Computed values

- MnRhNiGa in F-43m, (110) surface, 8.3 Å film: HSE density of states within about 0.2 eV of the Fermi energy 0.289 states/eV per atom, spin polarization P close to the Fermi level 18.36 %, largest atomic spin magnetic moment 4.365 μ_B
- Sn3Ge2Si7 in No. 6, C_Ge (next to 2 Si and 2 Sn), 1/4 substitution: LDA (remark: doubtful: it includes the strain energy of another functional's geometry) ΔE_sub 1.7 eV
- IrSn2 in No. 225, (311) slab, 7.7-Å-thick slab: WC density of states within about 0.2 eV of the Fermi energy 0.748 states/eV per atom
- MgTe in R-3m, sheet, 2 layers: HSE06+D3 calculated direct band gap 3.634 eV; vs experimental value: bulk MgTe (F-43m): band gap 3.5 eV (quoted in the Experimental column of Table 1)